formula & symmetry & system & functional & volume [Å³ per atom] & experimental value \\
\hline
Al₂PSb & R3m & - & DFT (PBE) & 25.2 & - \\
CdZnSSe & P3m1 & - & Stillinger-Weber (force field) & 23.7 & - \\
SrSnPb₂ & P4/mmm & at 0.5 GPa & DFT (PBEsol) & 28.9 & - \\
alpha-silicon nitride & P31c & (0001) plane strained biaxially by +1.5% & DFT (PBE) & 10.9 & unstrained Si3N4 (P31c): volume = 10.49 Å³/atom (diffraction) \\
InGa2AlSb2As2 & Cm & - & PET-MAD-S 1.6 (machine-learned potential) & 27.3 & - \\
K2MgHfO4 & C2/m & - & PET-OMat-S (machine-learned potential) & 13.9 & - \\
La₃Al₃N₂O₆ & Cm & [010] axis strained uniaxially by -3% & DFT (PBEsol) & 14.7 & - \\
GaAlN₂ & P3m1 & (0001) plane strained biaxially by -1% & DFT (PBEsol) & 10.8 & - \\